Calculated properties

Pt5Au in P4/mmm, +1.2% biaxial strain in the (001) plane; HSE12; calculated band gap: 0.00 eV
K2YScTe4 in P2/m; RS-DDH; calculated band gap: 1.92 eV
magnesia in I4/m, #87; DFT-PBEsol; calculated band gap: 3.29 eV; vs experiment: MgO (Fm-3m): band gap = 7.7 eV (approximate)
InCdAsS in R3m, #160, +1.5% uniaxial deformation along [0001]; B3PW91; calculated band gap: 0.98 eV
SiGe in P63mc, #186; GW (G0W0 from HSE06); calculated band gap: 1.28 eV; vs experiment: Si0.5Ge0.5 (alloy, amorphous): optical gap = 1.43 eV (film, hydrogenated a-Si,Ge:H, about 50 at.% Ge, magnetron sputtered, Tauc plot)
hexagonal magnesium boron nitride, under biaxial strain of +1.6% in the (10-10) plane, other dimensions fixed; hybrid DFT (HSE06); calculated band gap: 2.56 eV
PdHf2Mg2 in I4/mmm, #139; DFT (r2SCAN); calculated band gap: 0.00 eV
Li2Cs3Cl5 in Imm2, #44, keeping the Cs3Li2Br5 lattice; r2SCANh+SOC; calculated band gap: 5.87 eV
MoNbSi4 in C2/m, #12, pressurized to 1.5 GPa; hybrid DFT (HSE06); calculated band gap: 0.00 eV
SrZnO2 in R-3m, +2.4% biaxial strain in the (0001) plane; hybrid DFT (HSE06); calculated band gap: 3.75 eV; vs experiment: SrZnO2 (Pnma): band gap = 3.95 eV (nanostructure, optical absorption edge)
MgPt2La2 in C2/m, #12; DFT-PBEsol; calculated band gap: 0.00 eV
InAl3P3Sb in P3m1; DFT-PBEsol; calculated band gap: 0.33 eV